{"compound": "delta-hafnium(III) nitride(001) surface", "system": "13.5 Å thick film", "method": "GGA-PBE", "calculated band gap [eV]": 0.00, "experiment": "bulk HfN (Fm-3m): band gap = 0 eV (a metal, no gap)"}
{"compound": "K3AuO", "space_group": "Pm-3m", "method": "DFT-LDA", "calculated band gap [eV]": 0.34}
{"compound": "ordered CsBr0.5Cl0.5(11-20) surface", "space_group": "R-3m", "system": "5.0 Å thick film", "method": "HSE06@PBE", "calculated band gap [eV]": 5.27}
{"compound": "BiSbI6", "space_group": "P312", "system": "sheet, 2 layers", "method": "HSE06@PBE", "calculated band gap [eV]": 2.77}
{"compound": "Cs4SnGeICl11", "space_group": "Cm", "method": "GGA-PBEsol", "calculated band gap [eV]": 1.58}
{"compound": "AlInGa4As6", "space_group": "C222", "method": "GGA-PBE", "calculated band gap [eV]": 0.24}
{"compound": "2H-copper indium oxide", "space_group": "P63/mmc", "method": "r²SCAN+D4", "calculated band gap [eV]": 0.49}
{"compound": "Sn2Sb4S3Te5", "space_group": "Pm", "method": "r²SCAN+rVV10", "calculated band gap [eV]": 0.00}
{"compound": "Na3SbSe3S", "space_group": "R3m", "method": "GW (G0W0@PBEsol)", "calculated band gap [eV]": 2.29}
{"compound": "GaAl2P3(11-20) surface", "space_group": "P3m1", "system": "3.9 Å thick film", "method": "HSE06@PBE", "calculated band gap [eV]": 2.89}
{"compound": "rock-salt rubidium chloride(001) surface", "system": "6.7 Å thick film", "method": "GGA-PBE", "calculated band gap [eV]": 4.68, "experiment": "bulk RbCl (NaCl type, Fm-3m): band gap = 8.2 eV"}
{"compound": "In3GaAl2P6", "space_group": "P1", "method": "HSE", "calculated band gap [eV]": 2.16}